Calculated properties

We ran HSE06 on AgGa₃As₂S₂ (P-4m2, #115) and found that its volume is 22 Å³/atom. When PbSeS (Ima2, #46) is calculated with r²SCANh, the volume is 25 Å³/atom. When CaZnSi₇P₂ (P2₁/m, #11) is calculated with HSE06, the volume is 20 Å³/atom. We ran r²SCAN on B-Ta2O5 (C2/c) and found that its volume is 12 Å³/atom. Experiment gives Ta2O5 (Pmmm) a volume of 12.73 Å³/atom (diffraction). When Gd₂W₃O₁₂ (gadolinium tungstate) (P2₁3, #198) is calculated with r²SCAN, the volume is 23 Å³/atom. When K₄Hf₂(O₂)F₁₀ (C2/m, #12) is calculated with r²SCAN+rVV10, the volume is 14 Å³/atom. When intermetallic Tm₂Zr₅Nb (Amm2, #38) is calculated with r²SCAN, the volume is 24 Å³/atom. We ran B3LYP on Li₂AlBTe₄ (Pc, #7) and found that its volume is 28 Å³/atom. When the yttrium bismuth telluride Y₄BiTe₃ (Pm-3m, #221) is calculated with PBEsol, the volume is 29 Å³/atom. We ran r²SCAN+rVV10 on intermetallic MgRhBi (P2₁/c, #14) and found that its volume is 20 Å³/atom. When the barium bismuth oxide Ba₄Bi₂O (I4/mmm, #139) is calculated with r²SCAN+rVV10, the volume is 37 Å³/atom. When CuAuGa2Te4 (I-4) is calculated with r²SCAN, the volume is 29 Å³/atom. We ran r²SCAN on La₈Ac₃TlPo₁₂ (P-3m1, #164) and found that its volume is 38 Å³/atom. We ran r²SCAN+rVV10 on the lithium yttrium magnesium selenide LiYMg₁₈Se₂₀ (P3m1, #156) and found that its volume is 21 Å³/atom. We ran HSE06 on the sodium copper titanium selenide NaCu₃TiSe₄ (P-42₁m, #113) and found that its volume is 23 Å³/atom. We ran r²SCAN+rVV10 on TlNbI₃Br₂Cl (P1, #1) and found that its volume is 36 Å³/atom. When CaGeN₂ (P2₁2₁2₁, #19) is calculated with r²SCAN+U, the volume is 13 Å³/atom. We ran r²SCAN+rVV10 on Bi₃Po₂Te₂ (R-3m, #166) and found that its volume is 36 Å³/atom. We ran r²SCAN+rVV10 on BaCdGeS₄ (Ama2, #40) and found that its volume is 26 Å³/atom. We ran r²SCAN on the sodium zinc gallium fluoride Na₂ZnGa₃F₁₂ (P-1, #2) and found that its volume is 13 Å³/atom. When TiP (P63/mmc) is calculated with PBEsol, the volume is 15 Å³/atom. When the lanthanum manganese oxide La₃MnO₇ (Cmcm, #63) is calculated with r²SCAN, the volume is 14 Å³/atom. We ran r²SCAN on the praseodymium iron aluminum nitride Pr₂FeAlN₄ (P2₁/m, #11) and found that its volume is 14 Å³/atom. When GaBi (Pbcm) is calculated with r²SCAN+rVV10, the volume is 27 Å³/atom. When intermetallic V₄ZnGa₉ (Cmmm, #65) is calculated with r²SCAN, the volume is 15 Å³/atom. When the lead copper titanium oxide PbCu₃Ti₂O₇ (P6₃/mcm, #193) is calculated with r²SCAN, the volume is 12 Å³/atom. When the strontium copper arsenide SrCu₂As₂ (I4/mmm, #139) is calculated with r²SCAN, the volume is 19 Å³/atom. When the barium tin niobium oxide Ba₆SnNb₄O₁₈ (R-3m, #166) is calculated with r²SCAN, the volume is 14 Å³/atom. We ran r²SCAN on L12 ScGa₃ (Pm-3m, #221) and found that its volume is 17 Å³/atom. Experimentally, it has a volume of 17.17 Å³/atom (diffraction). When intermetallic LaZn₂Al₂ (I4/mmm, #139) (non-spin-polarized) is calculated with r²SCAN, the volume is 20 Å³/atom. In experiments on LaZn2Al2 (I4/mmm), the volume is 20.29 Å³/atom (diffraction). When LiIn2GeAs (R3m) is calculated with r²SCAN+rVV10, the volume is 24 Å³/atom. We ran r²SCAN+rVV10 on CdI2-type silicon disulfide (P-3m1, #164) and found that its volume is 18 Å³/atom. As measured, SiS2 (I-42d) has a volume of 21.34 Å³/atom (diffraction).